GGA-PBEsol gives MgInAlO4 (space group R3m) a heat of formation of -2.50 eV/atom.

r2SCAN meta-GGA gives In2MnO5 (space group Cmc21, orthorhombic) a total magnetic moment per atom of 0.38 μ_B/atom.

GGA-PBEsol predicts that GaAl3AsSb3 (space group Cm) (-2% biaxial strain in the (100) plane) has a harmonic average of the effective mass of holes over crystal directions of 0.151 m_0, a strain energy per atom of 8.872 meV per atom and a mean in-plane stress σ_∥ (positive = tensile) of -2.623 GPa.

GGA-PBE predicts that Nb2TiMoO8 (space group Pmmm) (remark: doubtful: it includes the strain energy of another functional's geometry) has a heat of formation of -2.62 eV/atom.

PET-OMat-S (machine-learned potential) gives AgCuNi (space group P3m1, trigonal) a B_0 of 135 GPa.

MACE-MPA-0 (machine-learned potential) predicts that ordered Sc0.6In0.4N (space group C2/m, monoclinic) has a G_H of 110.6 GPa and a VRH Young's modulus of 273.3 GPa.

GGA-PBE predicts that Ba2O6SnZr (space group P4/mmm, tetragonal) has a min. optical phonon freq. at Γ (imag. as negative) of 82.47 cm⁻¹.

PBE+D3(BJ) gives HgLiP (space group F-43m, cubic) (ε_biax = +1% in the (111) plane) (remark: doubtful: the k-mesh, or the interpolation on it, may be too coarse; without LO-TO splitting) a highest phonon wavenumber at q = 0 (without LO–TO splitting) of 268 cm⁻¹.

Experimentally, CdTe (F-43m) has a bulk modulus of 42.4 GPa. GGA-PBEsol predicts that wurtzite CdTe (space group P63mc) has a B_0 of 42 GPa.

PET-OMat-S (machine-learned potential) predicts that Mn2SeTe (space group P3m1) (remark: not the ground state) has a heat of formation of -0.21 eV/atom.

GGA-PBEsol predicts that CsO9W3 (space group P6/mmm, hexagonal) (P = 5 GPa) has a length of lattice vector a of 7.354 Å, a c-axis lattice parameter of 3.800 Å, a crystallographic density D_x of 7.729 g/cm³, a mean distance to the closest neighbouring atom of 2.009 Å, a shortest Cs–neighbor distance in the first coordination shell of 3.285 Å and a distance from Cs to its farthest first-shell neighbor of 4.139 Å.

GGA-PBE predicts that a 2D form of S2Se4Sn3 (-2% in-plane uniaxial strain perpendicular to the shortest lattice vector) has an electron band mass of 0.35 m_0.

GGA-PBE predicts that GaIn2O6Sc (space group R3, rhombohedral) has a min. optical phonon freq. at Γ (imag. as negative) of 129.7 cm⁻¹.

As measured, Mn2Na4O5 (Fddd) has a = 5.721, b = 9.425, c = 19.67 Å (diffraction, on the paper's own axes). PBE+U gives Mn2Na4O5 (space group Fddd, orthorhombic) a length of lattice vector a of 5.825 Å, a cell parameter along the b axis of 9.568 Å and a c-axis lattice parameter of 19.89 Å.

GGA-PBEsol gives La2O6ScY (space group P21/c, monoclinic) a heat of formation of -3.56 eV/atom.

r2SCAN meta-GGA predicts that AlCo2Ta (space group P4/mmm, tetragonal) has a density of states N(E) averaged over approximately E_F ± 0.2 eV of 0.348 states/eV per atom, an average v_F of 4.164 10⁵ m/s, a spin polarisation of the electronic states near the Fermi level of 90.15 %, a G_H of 107.5 GPa, a VRH Young's modulus of 274.1 GPa and a C11 of 356.7 GPa.

GGA-PBEsol predicts that NbO8Ti3 (space group P63mc, hexagonal) (remark: doubtful) has a density of states N(E) averaged over approximately E_F ± 0.4 eV of 0.311 states/eV per atom.

Experimentally, WO3 (monoclinic, P21/c) has a formation enthalpy of -842.7 kJ/mol (298 K). GGA-PBEsol gives tetragonal tungsten trioxide (space group P4/ncc, tetragonal) (remark: doubtful: it includes the strain energy of another functional's geometry) a heat of formation of -2.18 eV/atom.

SevenNet-0 (machine-learned potential) predicts that Se2Sn3Te (space group P-3m1, trigonal) (ε_biax = -0.75% in the (0001) plane) has a min. optical phonon freq. at Γ (imag. as negative) of -48.34 cm⁻¹.

MACE-MPA-0 (machine-learned potential) gives CsO6W2 (space group Fd-3m, cubic) (ε_biax = +2% in the (001) plane) an average volume per atom of 16.7 Å³/atom.

As measured, Sn (tetragonal, I41/amd) has a shear modulus of 18.4 GPa. As measured, Sn (β, I41/amd) has a Young's modulus of 54 GPa. GGA-PBEsol gives Sn (space group I4/mmm) (remark: doubtful) a G_H of 16.71 GPa, a VRH Young's modulus of 43.84 GPa, a C11 of 56.46 GPa, a C12 of 28.78 GPa, a C13 of 26.76 GPa and a C33 of 73.62 GPa.

r2SCAN+rVV10 gives CdCu3Ge4O8 (space group Pm, monoclinic) a density of states N(E) averaged over approximately E_F ± 0.4 eV of 0.416 states/eV per atom.

GGA-PBEsol gives Pb3Si5 (space group Pmm2, orthorhombic) (ε_[100] = +0.5%, uniaxial) an average volume per atom of 26.6 Å³/atom.

GGA-PBEsol gives Rh2P (space group Fm-3m) (remark: without LO-TO splitting) a highest phonon wavenumber at q = 0 (without LO–TO splitting) of 336 cm⁻¹.

PBE0 gives a 2D form of ordered FeS0.5Se0.5 (uniaxial strain ε_xx = +3%, x ∥ shortest lattice vector) (remark: doubtful: the k-mesh, or the interpolation on it, may be too coarse) a work function φ of 4.73 eV.

GGA-PBE gives Cl8CuSbSn2 (space group P4mm, tetragonal) a harmonic average of the effective mass of holes over crystal directions of 1.111 m_0.

In the lab, CoMnP (Pnma) shows a saturation moment per atom of 1 μB (approximate). rev-vdW-DF2 predicts that CoMnP (space group P-62m, hexagonal) has a total magnetic moment per atom of 0.99 μ_B/atom.

AM05 gives ordered W0.5Mo0.5 (space group R-3m, rhombohedral) a calculated bandgap of 0.00 eV.

GGA-PBE gives CSnZr2 MAX phase (ε_biax = -1.5% in the (0001) plane) a density of states N(E) averaged over approximately E_F ± 0.2 eV of 0.403 states/eV per atom.

optB88-vdW gives ordered Mg0.75Zn0.25O (space group Cmmm, orthorhombic) a calculated bandgap of 3.32 eV.

GGA-PBE predicts that B8MnMo (space group P2/m, monoclinic) has a total magnetic moment per atom of 0.07 μ_B/atom.

GGA-PBE predicts that CoIr2Ru3 (space group C2/m, monoclinic) (ε_biax = +1% in the (100) plane) has a calculated bandgap of 0.00 eV.